DFT results

LaBiRuO5 [P-1]; r2SCAN+rVV10; energy of formation -2.07 eV/atom
RuTeS [Pnma, #62]; r2SCAN+rVV10; energy of formation -0.36 eV/atom
HfZrSnO₆ [P2₁/c, #14]; r2SCAN+rVV10; energy of formation -3.16 eV/atom
BiCoGeO₅ [Pbam, #55]; r2SCAN+U+rVV10; energy of formation -1.50 eV/atom
LiMg₃BiTe₂ [Pmn2₁, #31]; r2SCAN+rVV10; energy of formation -0.79 eV/atom
La₃ZrN₄ [P1̄, #2]; DFT-r2SCAN; energy of formation -1.62 eV/atom
indium(III) selenide [R3m, #160], nonmagnetic calculation; r2SCAN+rVV10; energy of formation -0.68 eV/atom; vs measured: In2Se3 (R3m): formation enthalpy -275.8 kJ/mol (recommended value from an assessment of experiments)
LiAlO2 [I-42d]; DFT-r2SCAN; energy of formation -2.94 eV/atom; vs measured: LiAlO2 (P41212): formation enthalpy -1190 kJ/mol (298 K, Kubaschewski's thermochemical tables)
MgMoF₈ [P3̄, #147]; r2SCAN+rVV10; energy of formation -3.01 eV/atom
InAl₂TiO₆ [P1, #1]; r2SCAN+U; energy of formation -2.90 eV/atom
YSnVS₅ [P2₁/m, #11]; r2SCAN+rVV10; energy of formation -1.30 eV/atom
CaSi₂O₅ [Pbam, #55]; DFT-r2SCAN; energy of formation -3.04 eV/atom; vs measured: CaSi2O5 (P-1): formation enthalpy -2483 kJ/mol, or -3.217 eV per atom (by high-temperature oxide melt calorimetry)
Nb₃MnP₄ [Pnnm, #58]; r2SCAN+rVV10; energy of formation -0.89 eV/atom
Y3BiO6 [P1]; r2SCAN+rVV10; energy of formation -3.25 eV/atom
CsAsTe [I4̄, #82]; r2SCAN+rVV10; energy of formation -0.63 eV/atom
CaAu₃BiF₂ [P4mm, #99]; DFT-r2SCAN; energy of formation -1.74 eV/atom
Cu₃AsO₄ [I4̄2m, #121]; DFT-r2SCAN; energy of formation -0.72 eV/atom
Mg₂V₃Mo₆N₁₂ [P3̄1m, #162]; DFT-PBEsol; energy of formation -0.84 eV/atom
CaIr₃ [P3m1, #156]; DFT-r2SCAN; energy of formation -0.36 eV/atom
TaSn [Pmma, #51]; DFT-r2SCAN; energy of formation 0.04 eV/atom
CdGaSbSe [Pmn21]; r2SCAN+rVV10; energy of formation -0.45 eV/atom
K₂Ge₂Te₃ [P2₁3, #198]; r2SCAN+rVV10; energy of formation -0.56 eV/atom
Ca2MgO3 [P2/m]; DFT-r2SCAN; energy of formation -3.04 eV/atom
La₂VTe₅ [Pm, #6]; r2SCAN+rVV10; energy of formation -1.32 eV/atom